| Crystal | Symmetry | Case | Method | Remark | Result | experiment |
|---|---|---|---|---|---|---|
| Bi₂Sn₂Ni₃ | Cm | at 6 GPa | DFT-PBE | - | density of states within about 0.2 eV of the Fermi level 0.461 states/eV per atom | - |
| Co4MgGe | P-6m2 | - | PW91 | - | density of states within about 0.2 eV of the Fermi level 1.637 states/eV per atom; spin polarisation near the Fermi level -59.85 %; largest spin moment on one atom 1.235 μB | - |
| Ni₆FeMn | P4/mmm | - | DFT (LDA) | - | density of states within about 0.2 eV of the Fermi level 0.860 states/eV per atom; spin polarisation near the Fermi level -26.87 %; largest spin moment on one atom 3.121 μB | - |
| SnScY | I4/mmm | - | DFT (r2SCAN) | - | density of states within about 0.2 eV of the Fermi level 1.154 states/eV per atom | - |
| TiMo | Cmmm | +1% uniaxial strain along [001] | DFT (LDA) | - | density of states within about 0.2 eV of the Fermi level 1.130 states/eV per atom; mean Fermi velocity 4.728 10⁵ m/s; energy relative to the unstrained cell 0.613 meV/atom; uniaxial stress, positive in tension 1.507 GPa | - |
| MoNi3 | Pmmn | +0.75% shear strain between [010] and [001] | DFT-PBEsol | - | density of states within about 0.2 eV of the Fermi level 0.780 states/eV per atom; energy relative to the unstrained cell 0.221 meV/atom; shear stress 0.810 GPa | - |
| Cd₂STe | P4/mmm | - | DFT (r2SCAN) | - | density of states within about 0.2 eV of the Fermi level 0.133 states/eV per atom | - |
| Ta2S5 | Cmmm | - | r²SCAN+rVV10 | - | density of states within about 0.2 eV of the Fermi level 0.503 states/eV per atom | - |
| rock-salt BiLa | - | - | DFT (r2SCAN) | - | density of states within about 0.2 eV of the Fermi level 0.093 states/eV per atom | - |
| TiC₂ | P6/mmm | on the lattice of TiB2 | DFT-PBEsol | - | density of states within about 0.2 eV of the Fermi level 0.415 states/eV per atom; mean Fermi velocity 6.552 10⁵ m/s | - |
| L12 FePt₃ | - | - | DFT-PBEsol | - | density of states within about 0.2 eV of the Fermi level 1.091 states/eV per atom; mean Fermi velocity 3.216 10⁵ m/s; spin polarisation near the Fermi level -37.81 %; largest spin moment on one atom 3.276 μB | ordered moment 3.3 μB (for Fe, in the phase with alternating ferromagnetic (110) sheets, on a bulk sample) |
| FeB-type MnB | Pnma | - | DFT-PBEsol | - | density of states within about 0.2 eV of the Fermi level 0.567 states/eV per atom; spin polarisation near the Fermi level 33.27 %; largest spin moment on one atom 1.742 μB | - |
| NiCo₃B₂ | Fmm2 | +0.75% uniaxial strain along [010] | DFT-PBE | - | density of states within about 0.2 eV of the Fermi level 1.192 states/eV per atom; spin polarisation near the Fermi level -52.13 %; largest spin moment on one atom 0.870 μB; energy relative to the unstrained cell 0.309 meV/atom; uniaxial stress, positive in tension 2.057 GPa | - |
| AuPd | R-3m | +2.25% biaxial strain in the (0001) plane, other dimensions held | BLYP | - | density of states within about 0.2 eV of the Fermi level 0.696 states/eV per atom; mean Fermi velocity 4.595 10⁵ m/s; energy relative to the unstrained cell 13.35 meV/atom; mean in-plane stress, positive in tension 4.945 GPa | - |
| AlB2-type YB₂ | P6/mmm | - | rSCAN | - | density of states within about 0.2 eV of the Fermi level 0.287 states/eV per atom; mean Fermi velocity 6.484 10⁵ m/s | - |
| BiNiCuAg | F-43m | - | DFT-PBEsol | - | density of states within about 0.2 eV of the Fermi level 0.363 states/eV per atom; mean Fermi velocity 5.876 10⁵ m/s; elastic constant C11 114.0 GPa; elastic constant C12 112.4 GPa; elastic constant C44 0.19 GPa | - |
| Ta₂NbTi₂C₅ | R3m | -2% uniaxial strain along [0001] | LAK | - | density of states within about 0.2 eV of the Fermi level 0.284 states/eV per atom | - |
| ZnCoPb₂S₄ | P4/mmm | - | DFT-PBEsol | - | density of states within about 0.2 eV of the Fermi level 0.581 states/eV per atom; spin polarisation near the Fermi level -75.68 %; largest spin moment on one atom 1.417 μB | - |
| In₂AuAgO₄ | P-6m2 | - | revPBE | doubtful | density of states within about 0.2 eV of the Fermi level 0.064 states/eV per atom | - |
| FeZr₆Te₂ | P-62m | -3% uniaxial strain along [1-100] | DFT-PBE | - | density of states within about 0.2 eV of the Fermi level 0.917 states/eV per atom | - |
| Hg₂BaAs₂ | I4/mmm | -2.4% uniaxial strain along [110] | LAK | - | density of states within about 0.2 eV of the Fermi level 0.286 states/eV per atom | - |
| Heusler MnPd2Ge | Fm-3m | - | DFT (r2SCAN) | - | density of states within about 0.2 eV of the Fermi level 0.419 states/eV per atom; mean Fermi velocity 7.130 10⁵ m/s; spin polarisation near the Fermi level -3.13 %; largest spin moment on one atom 4.108 μB | - |
| Cu₃Ni₂ | R-3m | - | DFT-PBEsol | - | density of states within about 0.2 eV of the Fermi level 0.678 states/eV per atom; spin polarisation near the Fermi level -14.23 % | - |
| face-centered cubic Ir | - | - | DFT-PBE | - | density of states within about 0.2 eV of the Fermi level 0.936 states/eV per atom; mean Fermi velocity 7.765 10⁵ m/s; shear modulus (Hill average) 222.2 GPa; Young's modulus (Hill average) 550.3 GPa; elastic constant C11 591.5 GPa; elastic constant C12 230.3 GPa | shear modulus 210 GPa (fcc, 298 K, annealed), Young's modulus 528 GPa, C11 600 GPa (fcc, 298 K, adiabatic), C12 252 GPa (0 K) |
| Rh | Fm-3m | - | DFT (r2SCAN) | - | density of states within about 0.2 eV of the Fermi level 1.248 states/eV per atom; mean Fermi velocity 6.346 10⁵ m/s; shear modulus (Hill average) 163.2 GPa; Young's modulus (Hill average) 410.7 GPa; elastic constant C11 446.8 GPa; elastic constant C12 200.9 GPa | shear modulus 153 GPa, Young's modulus 386 GPa (fcc), C11 412.6 GPa (single crystal, 300 K), C12 193.5 GPa (single crystal, 300 K) |
| TaNb2CN2 | C2 | +2.4% biaxial strain in the (100) plane | DFT-PBEsol | doubtful: the k-mesh, or the interpolation on it, may be too coarse | density of states within about 0.2 eV of the Fermi level 0.433 states/eV per atom | - |
| cubic MoC | Fm-3m | - | DFT (LDA) | - | density of states within about 0.2 eV of the Fermi level 0.642 states/eV per atom; mean Fermi velocity 5.808 10⁵ m/s | - |
| LaRu2P2 | I4/mmm | - | LAK | - | density of states within about 0.2 eV of the Fermi level 0.526 states/eV per atom | - |
| CrTeO₆ | P4mm | - | WC | doubtful | density of states within about 0.2 eV of the Fermi level 0.126 states/eV per atom | - |
| Ti2GaAl | Cmmm | - | DFT (r2SCAN) | - | density of states within about 0.2 eV of the Fermi level 0.731 states/eV per atom; mean Fermi velocity 3.684 10⁵ m/s | - |
| NbWSrTlO₆ | F-43m | - | DFT-PBE | - | density of states within about 0.2 eV of the Fermi level 0.256 states/eV per atom | - |
| rutile-type WO₂ | - | - | RPBE | doubtful | density of states within about 0.2 eV of the Fermi level 0.253 states/eV per atom | - |